Calculated properties

(100)-oriented Si3GeSn2 surface (space group Imm2), 8.2 Å film, hydrogen-capped; PBEsol; ionisation energy: 4.5 eV
InBP2, (11-20)-oriented film, about 7 Å thick (on the ordered crystal's own axes), with N for the outermost P; LDA; calculated energy band gap: 0.8 eV
(100)-oriented Ti4CN surface (space group I-4m2), 8.3 Å film; PBE; workfunction: 3.0 eV
GaAlCu2S4 (space group P-3m1), neutral vacancy on the gallium sublattice (V_Ga), 32-atom cell; AM05; calculated largest Eg near the Fermi energy: 0.728 eV; calculated occupied-unoccupied gap: 0.000 eV
Pb4Cs4BrCl11 (space group Pm); MS2; calculated energy band gap: 3.4 eV
AgO (space group P4_2/mmc), substitutional nitrogen on the oxygen site (N_O), 1 in 16; PBE; density of states N(E) averaged over approximately EF ± 0.4 eV: 0.482 states/eV per atom
MoReSn2S8 (space group Pmm2), Zr substituting for Sn (site 2 of 2), 1 in 4; LDA (remark: doubtful: it includes the strain energy of another functional's geometry); substitution energy E_sub: -4.3 eV
B3As2Sb (space group Imm2), Si substituting for As, 1 in 10; MACE-MPA-0 (machine-learned potential); substitution energy E_sub: 0.5 eV
W2TeMoO12 (space group Pmmm); PBE (remark: doubtful: it includes the strain energy of another functional's geometry); mixing enthalpy with respect to P4/mmm W3MoO12 and P4/mmm Te3MoO12: -19.53 meV atom⁻¹
B20 RuSi; PBE; calculated lowest direct band-gap energy E_dir: 0.342 eV; vs experiment: band gap 0.26 eV (electrical transport)
diamond cubic Si (space group Fd-3m), Sb substituting for Si, 1 in 54; LDA; calculated largest Eg near the Fermi energy: 0.486 eV; calculated occupied-unoccupied gap: 0.000 eV; vs experiment: undoped Si (adamantine, Fd-3m): band gap 1.12 eV (300 K)
(10-10)-oriented LuF3 surface (space group P-3m1), 16.5 Å film; r²SCAN; ionisation energy: 9.5 eV
MoSnS4 (space group Cm), 2D slab, 1 layer; PBE+D3(BJ); cleaving energy: 0.5 J/m^2
(001)-oriented CuNi2Ru2 surface (space group C2/m), 16.1 Å film; PET-OMat-S (machine-learned potential); E_surf: 3.0 J/m^2
(100)-oriented AlGaNi4Re2 surface (space group C2/m), 10.6 Å film; r²SCAN; density of states N(E) averaged over approximately EF ± 0.2 eV: 1.075 states/eV per atom
Ge5STe4 (space group Cm), (010) surface, 6.1 Å film; PBE (remark: doubtful: it includes the strain energy of another functional's geometry); E_surf: 0.3 J/m^2